Calculated properties

According to DFT-r2SCAN, Lu14RhHfW8O48 (space group P2) has a bulk modulus of 181 GPa.
At the DFT (LDA) level, the (100) surface of Zn24S23 (space group Pm) shows a surface energy of 0.65 J/m².
According to DFT-r2SCAN, NaLiTlMgSbSe4 (space group R3m) has a volume of 25.7 Å³ per atom.
According to DFT-HSE06, Mg9W12(OH)2S24Br16 (space group P3) has a theoretical band gap of 2.06 eV.
According to r2SCAN+rVV10, Cu2BeSiTe4 (space group Pc) has a net moment of 0.00 μB per atom.
At the r2SCAN+rVV10 level, Ca9(HTe)(OH)17 (space group Cm) shows a density of 2.44 g/cm³ and a cohesive energy of 4.45 eV/atom.
Experimentally, InN (P63mc) has a band gap of 0.7 eV (approximate). At the DFT-HSE06 level, InN shows a theoretical least direct gap of 0.67 eV.
At the DFT-r2SCAN level, a (2 1 0)-oriented surface of FeGa (space group Pnma) shows a work function of 4.42 eV.
At the r2SCAN+U level, pyrochlore Lu2V2O7 shows a Young's modulus of 263 GPa.
Experiment gives InTe (P63/mmc) a band gap of 2.1 eV (film, 1 layer, scanning tunnelling spectroscopy). According to r2SCAN+rVV10, InTe (space group P63/mmc) has a theoretical least direct gap of 0.82 eV.
At the r2SCAN+rVV10 level, Ce2Ac2O7 (space group Fd-3m) shows a density of 7.67 g/cm³, an energy above competing phases of -14 meV/atom and a cohesive energy of 7.04 eV/atom.
At the DFT-r2SCAN level, GaAlW3O12 (space group P213) shows a shear modulus of 40 GPa and a Young's modulus of 100 GPa.
At the a learned potential, on a structure that the potential relaxed and DFT didn't level, MgNi4Ge2 (space group I4/mcm) shows a volume by a learned potential, on a structure that it relaxed and DFT didn't of 13.34 Å³ per atom, a formation energy by a learned potential, on a structure that it relaxed and DFT didn't of -0.312 eV per atom and an energy above rivals by a learned potential, on a structure that it relaxed and DFT didn't of 77 meV per atom.
Experiment gives SiC (3C, F-43m) an electronic permittivity of 6.52 (300 K). According to DFT-r2SCAN, SiC (space group R-3m) has an electronic permittivity by r2SCAN of 6.79.
According to DFT (LDA), CuAu2Al2 (space group P-3m1) has an energy of formation of -0.28 eV per atom.
According to DFT-r2SCAN, Co2ScO2(BO3) (space group Pbam) has a bulk modulus of 172 GPa.